First-principles data

Q: What does r2SCAN meta-GGA give for Rh3Zn7 (space group C2/m)?
A: The ρλ figure of merit along the worst transport axis is 22.7 ×10⁻¹⁶ Ω m².

Q: What does r2SCAN meta-GGA give for Li3CaVN3 (space group R-3)?
A: The computed E_g^dir is 2.66 eV.

Task: estimate the r2SCAN meta-GGA result for Ba3MgRuIrO9 (space group P-3m1).
Answer: electric field gradient V_zz at Ru -0.97 ×10²¹ V/m², Ru-site field-gradient asymmetry parameter 0.32, magnitude of the Ru quadrupole coupling constant 10.8 MHz and highest ν_NQR(Ru) 3.17 MHz

Task: estimate the r2SCAN meta-GGA result for Y5Sc4 (space group I4/mmm).
Answer: E_form 0.10 eV/atom

Task: estimate the r²SCAN+rVV10 result for AgMg2GeTe4 (space group I-42m).
Answer: occupied Te 5s band center relative to the Fermi level -11.67 eV, per-atom electron population of the occupied Te(5p) states 4.8 and occupied Te 5p band center relative to the Fermi level -3.03 eV

Task: estimate the r2SCAN meta-GGA result for NiPd2Pt (space group P4/mmm).
Answer: lightness in the CIE L*a*b* color space 87, a* value 1, CIELAB yellow-blue coordinate b* 5 and CIELAB chroma C* 5

Task: estimate the r2SCAN meta-GGA result for Sb-121 Mossbauer data on Pd5SbTe (space group P4/mmm).
Answer: δ_IS (Sb, rel. to InSb) 1.41 mm/s, quadrupolar coupling constant at the Sb nucleus 1.78 mm/s, electric field gradient V_zz at Sb -4.05 ×10²¹ V/m² and Sb-site field-gradient asymmetry parameter 0.00

Task: estimate the r2SCAN meta-GGA result for LaRhGa6 (space group P4/mmm) (remark: metallic, and in good metals electrons carry most of the heat).
Answer: electronic thermal conductivity LσT at room temperature (Wiedemann–Franz) 34 W/m·K, bulk modulus divided by modulus of rigidity 2.32, speed of longitudinal sound waves 4.48 km s⁻¹, transverse speed of sound 2.34 km s⁻¹, Debye velocity 2.62 km s⁻¹, T_Debye 294 K and minimum lattice thermal conductivity 0.72 W/m·K

Q: What does r²SCAN+rVV10 give for NiMnSnTe3 (space group Cmcm)?
A: The shortest Ni–Te bond length is 2.57 Å, the shortest Ni–Sn bond length is 2.58 Å and the shortest Mn–Te bond length is 2.73 Å.

Task: estimate the HSE06 hybrid DFT result for BiCrO3 (space group R-3c).
Answer: magnitude of the largest Cr magnetic moment within atomic spheres 2.42 μ_B
In the lab, BiCrO3 (monoclinic distorted perovskite, C2/c) shows an ordered moment of 2.55 μB (powder, for Cr, neutron diffraction).

Q: What does r²SCAN+rVV10 give for C15H19CoO (space group P-1)?
A: The shortest H–C bond length is 1.08 Å, the shortest C–O bond length is 1.23 Å, the d_NN(C–C) is 1.42 Å and the shortest Co–C bond length is 1.95 Å.

Q: What does r²SCAN+rVV10 give for C5H6N2O2S (space group P-1)?
A: The energy above the ground-state hull is 255 meV/atom, the cohesive energy E_c is 4.68 eV/atom and the ρ_calc is 1.70 g/cc.

Q: What does r2SCAN meta-GGA give for CoPt5P (space group P4/mmm)?
A: The Co 3d partial density of states at the Fermi level per eV per Co atom is 0.41, the Pt 5d partial density of states at the Fermi level per eV per Pt atom is 0.40 and the P 3p partial density of states at the Fermi level per eV per P atom is 0.14.

Q: What does r2SCAN meta-GGA give for Zr2Pd2InBi (space group I-42d)?
A: The E_form is -0.70 eV/atom.

Q: What does r²SCAN+rVV10 give for GaTeSe2 (space group Pm)?
A: The ⟨q_Bader⟩(Ga) is 0.97 e, the ⟨q_Bader⟩(Te) is 0.26 e and the ⟨q_Bader⟩(Se) is -0.61 e.

Task: estimate the r2SCAN meta-GGA result for Y8RhAg2 (space group C2/m).
Answer: DOS at E_F 0.68 per eV per atom